Simulation summary

| Formula | Symmetry | Functional | Remark | Result | observed |
|---|---|---|---|---|---|
| AgTe | Pnma | r²SCAN-L | - | a 20.286 Å; b lattice parameter 8.991 Å; unit-cell edge length c 4.768 Å | a = 20.1, b = 8.882, c = 4.614 Å (diffraction, on the paper's own axes) |
| rock-salt CoO | Fm-3m | r²SCANh | - | a 4.234 Å | a = 4.258 Å (NaCl type, 295 K) |
| L12 Pd3Sn | - | RPBE | - | a 4.075 Å | a = 3.97 Å (cubic (fcc)) |
| monoclinic LaPO4 | P2_1/c, No. 14 | r²SCAN+rVV10 | - | a 6.494 Å; b lattice parameter 7.066 Å; unit-cell edge length c 8.281 Å; ∠(a, c) 126.68 ° | a = 6.839, b = 7.075, c = 6.508 Å (monazite, P21/n setting, powder XRD, on the paper's own axes) |
| monoclinic Cs3Nb2AsSe11 | Cc, No. 9 | HSE06+D3 | - | a 14.965 Å; b lattice parameter 13.462 Å; unit-cell edge length c 10.017 Å; ∠(a, c) 98.53 ° | - |
| orthorhombic Dy4GaSbS9 | Aea2, No. 41 | vdW-DF-cx | - | a 13.391 Å; b lattice parameter 13.660 Å; unit-cell edge length c 13.879 Å | a = 13.476, b = 13.81, c = 14.011 Å (293 K, diffraction, on the paper's own axes) |
| monoclinic Ba2TiO4 | - | GGA-PBE | - | a 6.209 Å; b lattice parameter 7.728 Å; unit-cell edge length c 11.962 Å; ∠(a, c) 117.47 ° | - |
| tetragonal LiBa4Ga5Se12 | P-42_1c, No. 114 | MS2 | - | a 13.703 Å; unit-cell edge length c 6.531 Å | a = 13.591, c = 6.515 Å (93 K, diffraction) |
| SrB6 | Pm-3m | GGA-PBEsol | - | a 4.172 Å | a = 4.198 Å (CaB6 type, 300 K, X-ray diffraction) |
| inverse spinel NiFe2O4 | Imma, No. 74 | HSE06+D3 | D3 may have made this false | a 5.883 Å; b lattice parameter 5.861 Å; unit-cell edge length c 8.255 Å | - |
| pyrite FeS2 | Pa-3 | optB86b-vdW | - | a 5.384 Å | a = 5.416 Å (pyrite, 300 K) |
| rutile GeO2 | P42/mnm | r²SCANh | - | a 4.393 Å; unit-cell edge length c 2.859 Å | a = 4.396 Å (298 K, X-ray powder diffraction) |
| oldhamite (CaS) | - | MS2 | - | a 5.688 Å | a = 5.689 Å (rock salt, 298 K, X-ray diffraction) |
| Cr2O3 | R-3c | B3LYP | - | a 4.991 Å; unit-cell edge length c 13.712 Å | a = 4.93, c = 13.56 Å (corundum) |
| wurtzite-derived Zn2PN3 | - | HSE | - | a 9.356 Å; b lattice parameter 5.459 Å; unit-cell edge length c 4.922 Å | a = 9.378, b = 5.477, c = 4.924 Å (powder X-ray diffraction, on the paper's own axes) |
| CaFe4Sb12 | Im-3 | B3LYP | - | a 9.446 Å | a = 9.159 Å (polycrystal, powder X-ray diffraction) |
| monoclinic BaSnS2 | P2_1/c, No. 14 | SCAN | - | a 6.125 Å; b lattice parameter 12.302 Å; unit-cell edge length c 6.294 Å; ∠(a, c) 96.34 ° | a = 6.092, b = 12.162, c = 6.246 Å (monoclinic, P21/c setting, powder XRD, on the paper's own axes) |
| tetragonal Ta5Ge3 | I4/mcm, No. 140 | vdW-DF3-opt2 | - | a 6.628 Å; unit-cell edge length c 12.010 Å | a = 6.599, c = 12.01 Å (α) |
| Cr2GaC | P63/mmc | revPBE | - | a 2.896 Å; unit-cell edge length c 12.615 Å | a = 2.88, c = 12.61 Å |
| tetragonal Mn7SiO12 | I4_1/acd, No. 142 | r²SCAN | - | a 9.451 Å; unit-cell edge length c 18.689 Å | a = 9.432, c = 18.703 Å (cell quoted from de Villiers) |
| hexagonal ErSi2 | P6/mmm, No. 191 | vdW-DF-cx | - | a 4.076 Å; unit-cell edge length c 3.810 Å | a = 3.799, c = 4.089 Å (AlB2 type) |
| defect chalcopyrite CdGa2S4 | I-4 | LDA | - | a 5.433 Å; unit-cell edge length c 10.109 Å | a = 5.577, c = 10.08 Å (defect chalcopyrite, 298 K) |
| orthorhombic GdNi | Cmcm, No. 63 | PBE0 | - | a 3.741 Å; b lattice parameter 10.217 Å; unit-cell edge length c 4.310 Å | a = 3.778, b = 10.334, c = 4.238 Å (295 K, on the paper's own axes) |
| orthorhombic K2CrO4 | Pnma, No. 62 | revPBE | it relaxed far from the starting structure | a 8.112 Å; b lattice parameter 6.140 Å; unit-cell edge length c 11.328 Å | a = 5.92 Å (oP28, on the paper's own axes) |